First-principles data

When orthorhombic ZnSb (Pbca) is calculated with WC, the calculated band gap is 0.20 eV. Experiment gives it a band gap of 0.56 eV (298 K, from conductivity slope or optical absorption edge, not stated which).

We ran EAM (force field) on the delta-Ni2Al3 (0001) surface (19.6 Å film) and found that its surface energy σ is 1.36 J m⁻².

We ran LDA on the chromium zinc telluride CrZnTe2 (No. 166) (remark: not the ground state; doubtful: it includes the strain energy of another functional's geometry) and found that its ΔE_f is 0.07 eV atom⁻¹.

We ran PBE+D3(BJ) on a S atom occupying a N lattice site (next to 4 Ga) in gallium aluminum nitride Ga2AlN3 (No. 119) (1 in 15) and found that its calculated widest gap in the density of states around E_F is 2.327 eV and its calculated HOMO-LUMO gap is 0.000 eV. Experiment gives Ga2AlN3 (alloy, P63mc) a band gap of 4.09 eV (film, photoluminescence peak).

When the (010) surface of Mg3Zn2O5 (Immm) (4.3 Å film) is calculated with PBE, the surface energy σ is 0.75 J m⁻².

We ran PBEsol on the Sn3Ge2Si (11-20) surface (No. 156) (6.4 Å film, hydrogen-capped) and found that its calculated lowest direct bandgap is 1.297 eV.

When a 2D form of GaIn2Se2S (No. 8) (2 layers) is calculated with PBE+D3(BJ), the average nearest-neighbor distance ⟨d_NN⟩ is 2.531 Å, the thickness excluding van der Waals radii is 13.44 Å and the average spacing between adjacent layers is 8.153 Å.

When the (100) surface of Ni-Zn-Sn compound NiZnSn8 (No. 21) (9.7 Å film) is calculated with PBEsol, the workfunction is 4.17 eV.

We ran EAM (force field) on the (001) surface of Pd-Au compound Pd2Au (No. 63) (5.9 Å film) and found that its surface energy σ is 1.41 J m⁻².

When a neutral Se monovacancy in palladium selenide PdSe2 (No. 61) (24-atom cell) is calculated with r2SCAN+rVV10, the average outward displacement of the defect's nearest neighbors is 0.000 Å and the largest displacement magnitude among host-lattice atoms is 0.140 Å.

We ran PBE+D3(BJ) on the zirconium telluride ZrTe2 (No. 164) and found that its volume is 28.1 Å^3/atom.

We ran PBEsol on the (010) surface of palladium platinum germanide PdPt5Ge3 (No. 38) (17.6 Å film) and found that its near-Fermi-level density of states (DOS, window half-width ≈ 0.2 eV) is 0.271 states/eV per atom.

We ran PET-OMAD-S (machine-learned potential) on α-GeSe (remark: doubtful: it includes the strain energy of another functional's geometry) and found that its ΔE_f is -0.23 eV atom⁻¹. Measurements on it find a formation enthalpy of -50.3 kJ/mol (298.15 K).

We ran PBE on the Ti-Co compound TiCo (No. 221) (remark: not the ground state) and found that its volume is 13.3 Å^3/atom.

We ran r2SCAN on the (100) surface of hafnium oxide HfO2 (No. 137) (9.0 Å film) and found that its conduction band minimum below the vacuum level is 1.65 eV. As measured, HfO2 (phase not stated) has an electron affinity of 2.5 eV.

We ran MACE-MPA-0 (machine-learned potential) on SnTiHf4SiGeO16 (No. 47) and found that its shear modulus (VRH average) is 100.5 GPa, its Hill-averaged Young's modulus is 258.1 GPa, its maximum zone-centre phonon frequency ω_max of the modelled cell is 791.4 cm⁻¹, its ν_VRH is 0.284, its polycrystalline longitudinal sound velocity is 6.677 km s⁻¹ and its transverse wave speed c_T in a polycrystalline solid is 3.665 km s⁻¹.